Simulation summary

r²SCAN predicts that Cu2SiTe3 (Cc) (temperature: 300) has a lattice thermal conductivity along c at 300 K by the Boltzmann equation in r2SCAN of 6.35 W/(m K).
r²SCAN predicts that Sc2GaS4 (R-3m) has a formation energy of -1.66 eV per atom.
r2SCAN+rVV10 predicts that BaPb4Se5 (I4/m) has a volume of 30.4 Å³ per atom.
r2SCAN+rVV10 predicts that the (100) surface of Sb4O4BrF3 (Pm) has a surface energy of 0.23 J/m².
G0W0 from r2SCAN gives AsTe2 (P-3m1) a lifetime of electrons at 2 eV by G0W0 of 9.3 fs, an inelastic mean free path of electrons at 2 eV by G0W0 of 11.4 nm, an inelastic mean free path of electrons at 5 eV by G0W0 of 2.4 nm, a lifetime of holes at 2 eV by G0W0 of 6.2 fs and an inelastic mean free path of holes at 2 eV by G0W0 of 8.1 nm.
r²SCAN predicts that CrVO4-type InPO4 has a shear modulus of 58 GPa and a Young's modulus of 146 GPa.
r2SCAN+rVV10 predicts that NaTlCl2 (R-3m) has a bulk modulus of 26 GPa.
r2SCAN+U, with independent particles predicts that beta-MnO2 (gap: own, wavelength: 365, period: 100, width: 30, height: 150) has a film's refractive index n at 365 nm of 3.03 and a film's extinction coefficient k at 365 nm of 2.00.
r²SCAN gives MnAu3 (Pm-3m) a volume of 17.1 Å³ per atom.
Boltzmann equation in r2SCAN gives raspite (PbWO4) (P21/c) a share of the lattice thermal conductivity that is tunnelling between modes in r2SCAN at 300 K of 20 %, a ratio of the best direction's lattice thermal conductivity to the worst's at 300 K by the Boltzmann equation in r2SCAN of 1.94, a lattice thermal conductivity in its worst direction at 300 K by the Boltzmann equation in r2SCAN of 0.94 W/(m K), a mean width of the phonons, as a share of their frequency, in r2SCAN at 300 K of 3.3 % and a mean lattice thermal conductivity at 300 K by the Boltzmann equation in r2SCAN of 1.32 W/(m K).
r²SCAN gives the (10-10) surface of Tc5Si3 (P63/mcm) a surface energy of 2.31 J/m².
PBEsol, with the gap widened to HSE06's predicts that Zn2AlPSe2 (Cmc21) (carriers: electrons) has an electronic permittivity with the gap widened to HSE06's of 6.3 and a static permittivity with the gap widened to HSE06's of 9.1.
r²SCAN predicts that Hf2CoCuSn2 (P-4m2) (temperature: 300) has a lattice thermal conductivity in its best direction at 300 K by the Boltzmann equation in r2SCAN of 13.84 W/(m K), a mean lattice thermal conductivity with one isotope of each element at 300 K by the Boltzmann equation in r2SCAN of 13.48 W/(m K), a share of the heat-carrying phonons' scattering that is by four-phonon collisions at 300 K by the Boltzmann equation in r2SCAN of 3.2 %, a free path beyond which half of the heat is carried at 300 K by the Boltzmann equation in r2SCAN of 76.3 nm, a lattice thermal conductivity along a at 300 K by the Boltzmann equation in r2SCAN of 13.84 W/(m K) and a lattice thermal conductivity along b at 300 K by the Boltzmann equation in r2SCAN of 13.84 W/(m K).
r²SCAN predicts that HfTa6Fe8Sb7 (R3) has a formation energy of -0.14 eV per atom.
r²SCAN gives CaSc7O4 (R3m) a largest atomic moment of 0.17 μB, a magnetisation of 0.05 T, a size of the spin polarisation at Fermi level of 36 % and a lead of parallel spins over the best other order of 5 meV per magnetic atom.
r²SCAN gives Bi8Ni8O23 (Pmn21) a bulk modulus of 121 GPa.
r²SCAN gives K8Na6Cu30Au15 (P4/mmm) a density of 8.17 g/cm³, an energy above competing phases of 60 meV/atom, a cohesive energy of 3.19 eV/atom and a states at Fermi level of 0.24 per eV per atom.
DD-r2SCANH with spin-orbit coupling gives TiWMoO8 (P21) a theoretical band gap of 3.44 eV.
the Boltzmann equation for a metal (on r2SCAN's electron-phonon coupling, with PBEsol's spin-orbit correction) predicts that LaThSbTe (R3m) (spin-orbit: if heavy) has a phonon-limited resistivity at 300 K of 33.44 μΩ cm, a phonon-limited resistivity at 300 K along the best direction in r2SCAN, with any correction for spin-orbit coupling of 33.10 μΩ cm, a ratio of the highest to the lowest resistivity by direction in r2SCAN, with any correction for spin-orbit coupling of 1.03, a mean free path of electrons at 300 K in r2SCAN, with any correction for spin-orbit coupling of 5.3 nm, a Drude lifetime of the electrons at 300 K in r2SCAN, with any correction for spin-orbit coupling of 8.4 fs and a resistivity at 300 K of a square wire 8 nm wide in r2SCAN, with any correction for spin-orbit coupling of 54.2 μΩ cm.
r²SCAN predicts that the (101) surface of RhCuSi (Pnma) has a work function of 4.81 eV.
HSE06 gives alpha-Mg3Sb2 (temperature: 300) a lattice thermal conductivity in its best direction at 300 K by the Boltzmann equation in HSE06 of 1.42 W/(m K), a mean lattice thermal conductivity with one isotope of each element at 300 K by the Boltzmann equation in HSE06 of 1.38 W/(m K), a share of the heat-carrying phonons' scattering that is by four-phonon collisions at 300 K by the Boltzmann equation in HSE06 of 16.3 %, a free path beyond which half of the heat is carried at 300 K by the Boltzmann equation in HSE06 of 6.4 nm, a lattice thermal conductivity along a at 300 K by the Boltzmann equation in HSE06 of 1.34 W/(m K) and a lattice thermal conductivity along b at 300 K by the Boltzmann equation in HSE06 of 1.34 W/(m K). In experiments on it, the thermal conductivity is 1.55 W/(m K) (single crystal, in the basal plane, steady state below 300 K).
r²SCAN gives YZr2N3 (P4/mmm) a volume of 12.8 Å³ per atom.
r²SCAN gives KNaCuAsO4 (I-4) an electronic permittivity by r2SCAN of 3.36.
HSE06 gives FePtP6 (Pn-3) a theoretical band gap of 0.50 eV.
HSE06 predicts that Mg3H4O (R-3m) has a theoretical band gap of 4.97 eV.
Boltzmann equation in PET-MAD, on a structure that the potential relaxed and DFT didn't predicts that ZnInAl2As3Se (R3m) (temperature: 300) has a share of the lattice thermal conductivity that is tunnelling between modes at 300 K by the Boltzmann equation in a learned potential of 0.65 %, a share of the heat-carrying phonons' scattering that is by four-phonon collisions at 300 K by the Boltzmann equation in a learned potential of 13.8 %, a free path beyond which half of the heat is carried at 300 K by the Boltzmann equation in a learned potential of 116.1 nm, a lattice thermal conductivity along a at 300 K by the Boltzmann equation in a learned potential of 16.27 W/(m K), a lattice thermal conductivity along b at 300 K by the Boltzmann equation in a learned potential of 16.27 W/(m K) and a lattice thermal conductivity along c at 300 K by the Boltzmann equation in a learned potential of 10.28 W/(m K).
r²SCAN predicts that the (10-17) surface of YBO3 (R-3c) has a surface energy of 1.11 J/m².
HSE06 gives CuCdMnPtO6 (Pmmm) a theoretical band gap of 1.02 eV.
r²SCAN predicts that orthorhombic VPO4 (Cmcm) has a volume of 10.7 Å³ per atom. Measurements on it find a volume of 10.65 Å³/atom (diffraction).
r2SCAN+U predicts that RbFeF6 (R-3) has a largest atomic moment of 2.51 μB, a magnetisation of 0.00 T and a lead of parallel spins over the best other order of -1 meV per magnetic atom.
r2SCAN+rVV10 predicts that the (011) surface of ZnInGeN3 (C2221) has a surface energy of 1.94 J/m².
r²SCAN predicts that NaCaMgAlS4 (Pc) has a density of 2.08 g/cm³, an energy above competing phases of 79 meV/atom and a cohesive energy of 4.20 eV/atom.